DFT results

GaAlN2 (P4/mmm), (110) surface, 14.5 Å film; DFT-LDA; computed energy band gap: 0.58 eV
ordered GaTe0.5Se0.5 (P3m1), isolated sheet, 1L; PBE+D3; computed energy band gap: 1.36 eV [measured: GaTe0.5Se0.5 (alloy, monoclinic, C2/m): band gap = 1.8 eV (nanostructure, photoluminescence)]
ordered Mg0.75Zn0.25S0.75Se0.25 (Pmm2); r²SCAN; computed energy band gap: 3.28 eV
B2 CoSi, (110) surface, 9.7-Å-thick slab; DFT-LDA; computed energy band gap: 0.00 eV
ordered Ge0.75Si0.25 (P3m1), (11-20) surface, film thickness: 10.0 Å, termination: H; HSE; computed energy band gap: 1.76 eV
N-phase NaNbO3, (11-20) surface, 11.0-Å-thick slab; HSE06@PBE; computed energy band gap: 4.42 eV [measured: NaNbO3 (Pbcm): optical gap = 3.5 eV (at an unstated temperature, by electron energy-loss spectroscopy, on a polycrystal)]
thorium palladium silicide (ThPd2Si2), film with its surfaces parallel to the (100) planes, about 10 Å thick, with nickel in place of the outermost palladium; r²SCAN; computed energy band gap: 0.00 eV
ordered In0.5Al0.5N (P3m1); GW (G0W0@PBE); computed energy band gap: 1.67 eV [measured: In0.5Al0.5N (alloy, wurtzite, P63mc): optical gap = 2.56 eV (film, sputtered on sapphire, degenerate n-type 10^20-10^21 cm-3, Burstein-Moss shifted)]
Cd2HgSeTe2 (I-4m2), (100) surface, 4.6-Å-thick slab; GGA-PBE; computed energy band gap: 1.47 eV
C2NbSi (P6_3mc), (10-10) surface, 5.5-Å-thick slab; GGA-PBEsol (remark: doubtful: the gap is so narrow that the bands may be crossed or inverted); computed energy band gap: 0.11 eV
FeAsS (P21/c), (010) surface, 5.6 Å film; GGA-PBE (remark: doubtful); computed energy band gap: 0.30 eV [measured: bulk FeAsS (P21/c): band gap = 0.78 eV]
ordered InSe0.75S0.25 (C2/m), isolated sheet, 1L; HSE06@PBE; computed energy band gap: 2.38 eV
ordered Ba0.5Sr0.5TiO3 (Fm-3m); GLLB-SC; computed energy band gap: 3.73 eV [measured: Ba0.5Sr0.5TiO3 (alloy, Pm-3m): optical gap = 3.05 eV (film, spin-coated at 5500 rpm on Si(100), annealed 850 C, reflectance Tauc plot)]
ordered SiSe1.5S0.5 (C2); GGA-PBEsol; computed energy band gap: 2.29 eV
ordered PbS0.5Se0.5 (R-3m), (11-20) surface, 4.3-Å-thick slab; HSE; computed energy band gap: 2.32 eV [measured: bulk PbS0.5Se0.5 (alloy, Fm-3m): band gap = 0.33 eV (300 K)]
ordered NbAs0.5P0.5 (Imm2), (010) surface, 15.3-Å-thick slab; r2SCAN+D3(BJ)-ATM; computed energy band gap: 0.00 eV
ordered Bi2Se0.5S2.5 (Pm); revPBE+D3(BJ); computed energy band gap: 0.53 eV
galena (PbS); WC; computed energy band gap: 0.32 eV [measured: band gap = 0.42 eV (NaCl type)]
MgZnTe2 (R3m), (11-20) surface, 6.6 Å film; HSE06@PBE; computed energy band gap: 2.57 eV
low quartz (O2Si); PBE0@PBE; computed energy band gap: 8.56 eV [measured: band gap = 9.0 eV (quartz, approximate)]
AlGaAs2 (Cm); HSE06@PBE; computed energy band gap: 1.72 eV
intermetallic CuRu (P4/mmm); r²SCAN; computed energy band gap: 0.00 eV
Mg2ClBr3 (P2/m), sheet, 1 layer; PBE+D3(BJ); computed energy band gap: 4.92 eV
HfO4Si (P4/nbm), (100) surface, 5.0-Å-thick slab; revPBE; computed energy band gap: 4.60 eV [measured: bulk HfO4Si (amorphous): band gap = 6.0 eV]